Simulation summary

| Compound | Theory | Mean atomic volume [Å³/atom] | measured |
|---|---|---|---|
| wurtzite ZnSe | DFT-PBE | 24 | volume 22.39 Å³/atom (diffraction) |